{"formula": "trigonal WTa2Mo6", "sg": "P-31m", "xc": "HSE12s+SOC", "atomic volume [Å3/atom]": 15.9}
{"formula": "monoclinic Re3S5Te", "sg": "Cm", "xc": "HSE06+D3(BJ)", "atomic volume [Å3/atom]": 17.4}
{"formula": "tetragonal Ba2MnZn2As2O2", "sg": "I4/mmm", "case": "-0.5% biaxial strain parallel to (001)", "xc": "r2SCAN", "atomic volume [Å3/atom]": 19.2}
{"formula": "cubic MgScIrPt", "sg": "F-43m", "xc": "r2SCAN", "atomic volume [Å3/atom]": 16.0}
{"formula": "orthorhombic Ta2NbSi", "sg": "Ama2", "case": "+1% biaxial strain parallel to (010)", "xc": "HSE03+SOC", "atomic volume [Å3/atom]": 16.7}
{"formula": "cubic Ag3SO4F", "sg": "P-43m", "case": "-3% uniaxial strain parallel to [110]", "xc": "HSE06", "atomic volume [Å3/atom]": 14.3}
{"formula": "PbSnS2", "sg": "R-3m", "case": "+1% biaxial strain in the (0001) plane", "xc": "CHGNet 0.3.0 (machine-learned potential)", "atomic volume [Å3/atom]": 26.2}
{"formula": "tetragonal LiAgAl2Te4", "sg": "I-4", "xc": "r2SCAN", "atomic volume [Å3/atom]": 30.4}
{"formula": "Y4AsP2Se", "sg": "P2/m", "case": "-1.5% biaxial strain in the (001) plane", "xc": "BEEF-vdW", "atomic volume [Å3/atom]": 23.2}
{"formula": "KLuS2", "sg": "R-3m", "xc": "LDA", "atomic volume [Å3/atom]": 23.0, "expt.": "volume = 24.61 Å³/atom (301 K, diffraction)"}
{"formula": "triclinic Hg2Cd2Se2TeS", "sg": "P1", "xc": "AM05", "atomic volume [Å3/atom]": 29.4}
{"formula": "trigonal W2MoSiC4", "sg": "P3m1", "xc": "HSE12s+SOC", "atomic volume [Å3/atom]": 11.9}
{"formula": "rhombohedral Sn2ZrSe6", "sg": "R-3", "xc": "rVV10", "atomic volume [Å3/atom]": 27.0}
{"formula": "wurtzite BeS", "sg": "P63mc", "case": "-1.5% biaxial strain parallel to (11-20)", "xc": "r2SCAN", "atomic volume [Å3/atom]": 14.2}
{"formula": "tetragonal WPtAg", "sg": "P4/nmm", "xc": "r2SCAN", "atomic volume [Å3/atom]": 16.0}
{"formula": "D019 Ni3Sn", "case": "-2.4% uniaxial strain parallel to [1-100]", "xc": "r²SCAN+SOC", "atomic volume [Å3/atom]": 12.4, "expt.": "unstrained Ni3Sn (P63/mmc): volume = 12.89 Å³/atom (diffraction)"}
{"formula": "BaPd2Cu3", "sg": "P6/mmm", "xc": "r2SCAN", "atomic volume [Å3/atom]": 17.7}
{"formula": "tetragonal AuCuAl2Se4", "sg": "I-4", "xc": "PBEsol", "atomic volume [Å3/atom]": 22.5}
{"formula": "tetragonal La2Ru2GeSi", "sg": "P4mm", "case": "pressurized to 2 GPa", "xc": "PET-OMAD-S (machine-learned potential)", "atomic volume [Å3/atom]": 20.4}
{"formula": "trigonal Ga2Al4N5P", "sg": "P3m1", "case": "+0.75% biaxial strain parallel to (11-20)", "xc": "PBEsol", "atomic volume [Å3/atom]": 12.2}
{"formula": "tetragonal SrAg4", "sg": "I4/mmm", "xc": "HSE06", "atomic volume [Å3/atom]": 23.1}
{"formula": "tetragonal Fe4HfSi3", "sg": "P4/mmm", "xc": "r2SCAN", "atomic volume [Å3/atom]": 11.4}
{"formula": "hexagonal VP", "sg": "P-6m2", "xc": "PET-OMAD-S (machine-learned potential)", "atomic volume [Å3/atom]": 12.9, "expt.": "VP (P63/mmc): volume = 13.62 Å³/atom (diffraction)"}
{"formula": "trigonal SnTaAsO6", "sg": "P312", "xc": "r2SCAN", "atomic volume [Å3/atom]": 11.8}
{"formula": "monoclinic Sc6Sb2PS3", "sg": "C2/m", "xc": "LDA", "atomic volume [Å3/atom]": 19.0}
{"formula": "rhombohedral BaPdZnIn", "sg": "R3m", "xc": "r²SCAN-L", "atomic volume [Å3/atom]": 27.1}
{"formula": "rock salt MoN", "xc": "SevenNet-l3i5 (machine-learned potential)", "atomic volume [Å3/atom]": 10.3, "expt.": "MoN (P63mc): volume = 10.01 Å³/atom (diffraction)"}
{"formula": "hexagonal PtIr2Cu3", "sg": "P-6m2", "case": "+0.75% biaxial strain parallel to (0001)", "xc": "r2SCAN", "atomic volume [Å3/atom]": 13.5}
{"formula": "tetragonal LaVO4", "sg": "I41/amd", "case": "pressurized to 4.5 GPa", "xc": "TPSS", "atomic volume [Å3/atom]": 14.9, "expt.": "LaVO4 (P21/c) at ambient pressure: volume = 13.91 Å³/atom (diffraction)"}
{"formula": "Zr4CN3", "sg": "R-3m", "case": "at 6 GPa", "xc": "r²SCAN+SOC", "atomic volume [Å3/atom]": 12.0}
{"formula": "orthorhombic Zn3STe2", "sg": "C222", "xc": "MACE-MPA-0 (machine-learned potential)", "atomic volume [Å3/atom]": 23.7}
{"formula": "monoclinic Sr2ZnCd3Sn2Si2", "sg": "C2", "xc": "SG4", "atomic volume [Å3/atom]": 23.8}